Simulation summary

## Lu4Be3O9 in P21/c
r2SCAN0 results
static dielectric constant: 9.8

## LiLuF4 (LLF) in P4/nbm, tetragonal
DFT-r2SCAN results
static dielectric constant: 8.5

## Ti3TaFe2NiIrAs4 in Pmm2
DFT-r2SCAN results
static dielectric constant: 30.9

## ScNbO4 (scandium niobate) in P2_12_12, orthorhombic
DFT-r2SCAN results
static dielectric constant: 94.4

## IrO4Ta in I4_1md, tetragonal
r2SCANh results
static dielectric constant: 22.2

## CuMo2O7 in C2, monoclinic
r2SCAN, with HSE06's ε∞ results
static dielectric constant: 28.2

## Al2MgN4Si in P2_1, monoclinic
DFT-r2SCAN results
static dielectric constant: 8.3

## MgWO4 (magnesium tungsten oxide) in C2/m, monoclinic
r2SCAN+U results
static dielectric constant: 6.7
experiment: MgWO4 (P2/c): static permittivity 18 (298 K, eps22 component, 5-500 kHz)

## Mg2N3Ta in Cmc2_1, orthorhombic
DFT-r2SCAN results
static dielectric constant: 9.2

## Mg5Mo4O24Re2 in P-1, triclinic
DFT-r2SCAN results
static dielectric constant: 4.5

## Pb7Sb2F20 in C2/m
r2SCAN+rVV10 results
static dielectric constant: 38.8

## Ruddlesden-Popper strontium orthotitanate
DFT-HSE06 results
static dielectric constant: 64.6
experiment: static permittivity 42 (polycrystal, microwave dielectric measurement)

## delafossite CuScO2 in R-3m
r2SCANh results
static dielectric constant: 11.6

## KNaSb2Se4 in P1, triclinic
r2SCAN+rVV10 results
static dielectric constant: 10.0

## AlLiO4Ti in Pnma, orthorhombic
r2SCANh results
static dielectric constant: 21.3

## AsGaSrTe in Cmc2_1, orthorhombic
DFT-r2SCAN results
static dielectric constant: 15.0

## SSe7Zn8 in F-43m, cubic
r2SCANh results
static dielectric constant: 9.0

## CsRbLuGaO4 in I-4
r2SCANh results
static dielectric constant: 9.7

## KInW2O8 in P-3m1
DFT-r2SCAN results
static dielectric constant: 6.2

## Al2GeN4Zn in I-42m, tetragonal
DFT-r2SCAN results
static dielectric constant: 8.8

## Bi2O7TiZr in P4_1, tetragonal
r2SCANh results
static dielectric constant: 40.1

## Rb3KBa4Ti4Nb4O24 in P3m1
DFT-r2SCAN results
static dielectric constant: 32.9

## Cu3Na5O12Ti4 in C2/m, monoclinic
r2SCAN+U results
static dielectric constant: 17.8

## wolframite-type indium tantalate
DFT-HSE06 results
static dielectric constant: 16.9

## TiSnO3 in R3m
DFT-HSE06 results
static dielectric constant: 66.0

## Ag2AuNa3S3 in Fddd, orthorhombic
r2SCANh results
static dielectric constant: 6.9

## AcAs in Fm-3m, cubic
HSEsol results
static dielectric constant: 42.2

## Cu2SiTe4Zn in I-42m, tetragonal
HSE06+D3 results
static dielectric constant: 10.4

## LiWSbO6 in R3
DFT-r2SCAN results
static dielectric constant: 24.6

## perovskite CaMoO3
r2SCAN+U, with HSE06's ε∞ results
static dielectric constant: 23.1

## AsBeGaTe in Pna2_1, orthorhombic
r2SCAN+rVV10 results
static dielectric constant: 11.0

## Cd4Mg3SnTe8 in R3m, rhombohedral
r2SCAN+rVV10 results
static dielectric constant: 11.9